NaSrHfNbO₆ in P4/nmm; MACE-MPA-0 (machine-learned potential); heat of formation -3.03 eV/atom
scandium boride ScB₂ in Cmcm; r²SCAN; heat of formation -0.41 eV/atom [observed: ScB2 (P6/mmm): formation enthalpy = -307 kJ/mol (298 K, solute-solvent drop calorimetry)]
PbPt₂S₃Se₃ in Cm; LDA (remark: doubtful: it includes the strain energy of another functional's geometry); heat of formation -0.36 eV/atom
lutetium indium oxide LuInO₃ in R3c; r²SCAN; heat of formation -2.81 eV/atom
intermetallic V₂Cr₃Fe in R3̄m; optPBE-vdW (remark: doubtful: it includes the strain energy of another functional's geometry); heat of formation 0.05 eV/atom
intermetallic U₂Cu₂In in P4/mbm; HSE (remark: not the ground state; doubtful: it includes the strain energy of another functional's geometry); heat of formation 0.00 eV/atom
intermetallic MnPt₄Ni₄ in I4/mmm; HSE (remark: doubtful); heat of formation -0.37 eV/atom
Ti₂Pt₂Se₅Te₃ in Pm; r²SCAN+rVV10 (remark: doubtful: it includes the strain energy of another functional's geometry); heat of formation -0.73 eV/atom